Simulation summary

- Ba2PtSi (Amm2): r2SCAN lattice constant a 4.521 Å, lattice constant b 5.132 Å, lattice constant c 10.83 Å
- ScTi2Co3 (P4/mmm): PBEsol+DMFT largest lasting moment of a d shell in the paramagnet 0.420 μB, largest instantaneous moment of a d shell 1.620 μB, mass enhancement of the quasiparticles 1.613
- YScIn2N4 (P21/m), Sr_Y defect, substitution level 1/4: PBEsol substitution energy 3.47 eV
- Ti2TaRu4Al (P4/mmm), Pd_Ru defect, substitution level 1/16: HSE06 density of states within about 0.4 eV of the Fermi level 0.208 states/eV per atom
- TiNb6Ga (Amm2), Mo_Ti defect, substitution level 1/4: HISS density of states within about 0.4 eV of the Fermi level 0.777 states/eV per atom
- HfZrTi2As2 (Cmcm): r2SCAN volume 17.5 Å³ per atom
- Fe8Pt (I4/mmm): PET-OMat-S (machine-learned potential) elastic constant C44 104.5 GPa, Poisson's ratio (Hill average) 0.293, longitudinal speed of sound in a polycrystal 5.125 km/s, transverse speed of sound in a polycrystal 2.771 km/s, elastic Debye temperature 399.4 K
- Pd4PtNiGe3 (P1), neutral Pt_Ge defect (site 3 of 3), 27-atom supercell: r2SCAN+SOC density of states within about 0.4 eV of the Fermi level 0.435 states/eV per atom
- La4Ti3O12 (R-3), In_Ti defect (site 2 of 2), substitution level 1/6: r2SCAN+D3(BJ) net spin moment of the cell 1 μB, largest spin moment on one atom 0.288 μB
- TaReSi (P31m), Ti_Ta defect, substitution level 1/9: r2SCAN density of states within about 0.4 eV of the Fermi level 0.525 states/eV per atom
- RhCuSe4 (P2/m), Zn_Cu defect, substitution level 1/4: WC (remark: doubtful: it includes the strain energy of another functional's geometry) substitution energy -0.53 eV
- Rb2TeN2 (C2/c), Si_N defect, substitution level 1/12: HSE06 calculated gap between filled and empty levels 1.299 eV, net spin moment of the cell 1 μB, largest spin moment on one atom 0.232 μB
- CaPdMnGe2 (I-4m2): HSE06 density of states within about 0.2 eV of the Fermi level 0.341 states/eV per atom, spin polarisation near the Fermi level 17.39 %, largest spin moment on one atom 4.151 μB
- SiGeS4 (P21): rMGGAC hole mass (harmonic mean over directions) 1.712 m_e
- rhombohedral CrCl3 (R-3), nanosheet, 1 ML: r2SCAN+rVV10 hole mass (harmonic mean over directions) 3.031 m_e, largest spin moment on one atom 2.955 μB
- (010)-oriented Ti4TaRu surface (C2/m), slab thickness = 6.7 Å: PBEsol surface energy 2.28 J/m²
- YTl2InBr6 (R3): HSE06 calculated widest gap near the Fermi level 3.727 eV, calculated gap between filled and empty levels 3.727 eV
- β-Si3N4: PBEsol+D3(BJ) formation energy -1.47 eV per atom; vs experiment: formation enthalpy -828 kJ/mol, or -1.226 eV/atom (powder, 298.15 K, fluorine combustion calorimetry)
- Hf5Zn (P4/mmm), neutral V_Zn defect, 24-atom simulation cell, Zn-rich chemical potentials: HSE06 (remark: doubtful: it includes the strain energy of another functional's geometry) formation energy 1.66 eV
- (10-10)-oriented Y3Au5 surface (P-62m), slab thickness = 12.6 Å: HSE06 work function 3.40 eV
- LiCoPO4 (C2/c), neutral Li_P defect, 42-atom supercell: r2SCAN net spin moment of the cell 22 μB, largest spin moment on one atom 2.856 μB
- CaTlI3, Pb_Tl defect in a sheet, substitution level 1/6: r2SCAN net spin moment of the cell 1 μB, largest spin moment on one atom 0.457 μB
- NbW2 (Fd-3m), Hf_Nb defect, substitution level 1/8: r2SCAN substitution energy -1.03 eV
- CsGaSe2 (C2), As_Se defect (6-fold site), substitution level 1/16: DD-r2SCANH calculated gap between filled and empty levels 2.702 eV, net spin moment of the cell 1 μB, largest spin moment on one atom 0.384 μB